Simulation summary

According to DFT-LDA, c-BN (at a pressure of 4.5 GPa) (remark: without LO-TO splitting) has a highest zone-center phonon frequency of 1082 cm-1. In the lab, BN (F-43m) at ambient pressure shows a highest zone-centre phonon of 1054 cm⁻¹. According to GGA-PBEsol, tetragonal BaTiO3 (remark: without LO-TO splitting) has a highest zone-center phonon frequency of 523 cm-1. Measurements on it find a highest zone-centre phonon of 515 cm⁻¹ (single crystal, Raman). At the GGA-PBEsol level, beta-LiAl (under biaxial strain of -1% in the (111) plane) (remark: without LO-TO splitting) shows a highest zone-center phonon frequency of 384 cm-1. At the GGA-PBE level, NaBeAs (F-43m) (remark: without LO-TO splitting) shows a highest zone-center phonon frequency of 425 cm-1. At the MACE-MPA-0 (machine-learned potential) level, Fe2Co2PtNi3 (No. 99) (remark: without LO-TO splitting) shows a highest zone-center phonon frequency of 234 cm-1. At the GGA-PBEsol level, Pb2HfSnO6 (No. 123) (remark: without LO-TO splitting) shows a highest zone-center phonon frequency of 758 cm-1. At the GGA-PBEsol level, HgZn3Se2Te2 (No. 25) ([100] axis strained uniaxially by +1%) (remark: without LO-TO splitting) shows a highest zone-center phonon frequency of 208 cm-1. At the CHGNet 0.3.0 (machine-learned potential) level, an isolated sheet of PtSe2 (remark: without LO-TO splitting) shows a highest zone-center phonon frequency of 161 cm-1. According to PBE+D3(BJ), Hf2ZrSe6 (P-3m1) (remark: without LO-TO splitting) has a highest zone-center phonon frequency of 261 cm-1. At the GGA-PBEsol level, CdHg4ZnS6 (Cm) (remark: without LO-TO splitting) shows a highest zone-center phonon frequency of 299 cm-1. At the PET-OMat-S (machine-learned potential) level, TaRuCN (No. 174) (remark: without LO-TO splitting) shows a highest zone-center phonon frequency of 664 cm-1. According to GGA-PBE, RuNi2Si6 (No. 164) (remark: without LO-TO splitting) has a highest zone-center phonon frequency of 379 cm-1. According to GFN1-xTB (tight binding), an isolated sheet of WMoSe4 (+2.4% uniaxial strain along the shortest lattice vector, other dimensions fixed) (remark: without LO-TO splitting) has a highest zone-center phonon frequency of 304 cm-1. According to GGA-PBEsol, beta-Ge3N4 (No. 176) (under biaxial strain of -2.4% in the (0001) plane) (remark: without LO-TO splitting) has a highest zone-center phonon frequency of 929 cm-1. Experimentally, unstrained Ge3N4 (Fd-3m) has a highest zone-centre phonon of 854 cm⁻¹ (polycrystal, Raman). At the GGA-PBEsol level, In5GaAs5Sb (P3m1) (remark: without LO-TO splitting) shows a highest zone-center phonon frequency of 241 cm-1. At the MACE-MPA-0+D3(BJ) (machine-learned potential) level, Ga2TeSe (No. 164) (remark: without LO-TO splitting) shows a highest zone-center phonon frequency of 272 cm-1. According to SevenNet-l3i5+D3(BJ) (machine-learned potential), Hf2GeSiO8 (No. 82) (remark: without LO-TO splitting) has a highest zone-center phonon frequency of 829 cm-1. At the GGA-PBEsol level, GaAlSb2 (No. 160) (ε = -2.25% along [0001], all other strain components zero) (remark: without LO-TO splitting) shows a highest zone-center phonon frequency of 329 cm-1. At the GFN1-xTB (tight binding) level, GeSi3 (C2) (-3% biaxial strain in the (001) plane) (remark: without LO-TO splitting) shows a highest zone-center phonon frequency of 497 cm-1. In the lab, Si0.75Ge0.25 (diamond-type random alloy, Fd-3m) shows a highest zone-centre phonon of 502 cm⁻¹ (film, 300 K, Raman scattering). According to CHGNet 0.3.0 (machine-learned potential), Co (No. 227) (remark: without LO-TO splitting) has a highest zone-center phonon frequency of 464 cm-1. At the GGA-PBE level, In2S3 (No. 9) (remark: without LO-TO splitting) shows a highest zone-center phonon frequency of 340 cm-1. Experimentally, In2S3 (beta, I41/amd) has a highest zone-centre phonon of 368 cm⁻¹ (300 K, Raman). At the GGA-PBEsol level, In3GaPSb2As (No. 25) ([001] axis strained uniaxially by -2%) (remark: without LO-TO splitting) shows a highest zone-center phonon frequency of 301 cm-1. At the GGA-PBEsol level, BiTiO3 (No. 221) (remark: without LO-TO splitting) shows a highest zone-center phonon frequency of 540 cm-1. At the r²SCAN level, an isolated sheet of ZnIn2S4 (remark: without LO-TO splitting) shows a highest zone-center phonon frequency of 378 cm-1. At the PET-OMAD-S (machine-learned potential) level, Ti2NbRu3 (P4/mmm) (remark: without LO-TO splitting) shows a highest zone-center phonon frequency of 338 cm-1. At the GFN1-xTB (tight binding) level, Ge15C (No. 38) (remark: without LO-TO splitting) shows a highest zone-center phonon frequency of 428 cm-1. According to DFT-LDA, ZrPtSi (No. 216) (under biaxial strain of -1.5% in the (001) plane) (remark: without LO-TO splitting) has a highest zone-center phonon frequency of 285 cm-1. According to DFT-LDA, wurtzite InSb (No. 186) (under biaxial strain of +2% in the (11-20) plane) (remark: without LO-TO splitting) has a highest zone-center phonon frequency of 177 cm-1. When unstrained InSb (zinc blende, F-43m) is measured, the highest zone-centre phonon is 180 cm⁻¹ (Raman spectroscopy). According to r²SCAN, PbSrHf2O6 (P4mm) (remark: without LO-TO splitting) has a highest zone-center phonon frequency of 769 cm-1. According to PET-OMAD-S (machine-learned potential), AlGa2P2As (No. 44) (remark: without LO-TO splitting) has a highest zone-center phonon frequency of 419 cm-1. According to DFT-LDA, wurtzite CdSe (remark: without LO-TO splitting) has a highest zone-center phonon frequency of 192 cm-1. According to GFN1-xTB (tight binding), Ni8GeSi7 (No. 6) (remark: doubtful: it relaxed to a cell whose proportions differ from the given one's by over 8%; without LO-TO splitting) has a highest zone-center phonon frequency of 295 cm-1.